Calculated properties

crystal, space group, case, theory, remark, result, experimental value
GaSnAgF6, P3, -, HSE06, doubtful: it includes the strain energy of another functional's geometry, energy of formation -2.20 eV per atom, -
V2LaBaO5, P4/mmm, -, WC, -, density of states within about 0.2 eV of the Fermi level 0.790 states/eV per atom; spin polarisation near the Fermi level 68.56 %; largest spin moment on one atom 1.393 μB, -
CuSrGe2, R-3m, -, LDA, doubtful: it includes the strain energy of another functional's geometry, energy of formation -0.39 eV per atom, -
PbGeTe3, P-31m, -, HSE06, -, density of states within about 0.4 eV of the Fermi level 0.404 states/eV per atom, -
NbTa2V3C6, P4mm, -, PBEsol, -, energy of formation -0.55 eV per atom, -
hexagonal MoTe2, -, shear strain of +3.6% between the [11-20] and [0001] directions, rVV10, -, energy relative to the unstrained cell 1.700 meV/atom; shear stress 0.548 GPa, -
VZrTaN3, P-6, fixed TaNbVN3 cell, PBEsol, -, "density of states within about 0.2 eV of the Fermi level 0.389 states/eV per atom; Drude plasma energy (mean over directions) 3.275 eV; Drude plasma energy (in the basal plane) 3.026 eV; Drude plasma energy (along c) 3.724 eV; resistivity times mean free path, ρλ (mean over directions) 18.50 10⁻¹⁶ Ω m²; resistivity times mean free path, ρλ (in the basal plane) 24.33 10⁻¹⁶ Ω m²", -
Bi2ZnSrCs2, P-4m2, -, PBEsol+D3, -, volume 39.5 Å³ per atom, -
beta-TaNO, -, (001)-plane biaxial strain: +1%, vdW-DF2, -, calculated smallest direct gap 2.181 eV, "unstrained TaNO (P21/c): smallest direct gap = 2.67 eV (powder, optical)"
hexagonal WSi2, P6222, -, B3PW91, -, calculated smallest direct gap 1.557 eV, -
Zn3Mg4O7, I4/mmm, (001)-plane biaxial strain: -1.5%, rigid-ion Morse (force field), -, volume 9.2 Å³ per atom, -
Ca3MgPNI2, Pm, -, PBEsol, -, bulk modulus 44 GPa, -
PdSrO3, P6322, -, PBEsol, without LO-TO splitting, top optical phonon 610 cm⁻¹, -
InHg2AgS4, Cm, -, HISS+SOC, -, calculated band gap 1.18 eV, -
ZnPt6Mg, Fm-3m, -, LDA, -, bulk modulus 246 GPa, -
Be4Hg2S3Se3, P3m1, -, PBEsol+D3, -, hole mass (harmonic mean over directions) 0.594 m_e, -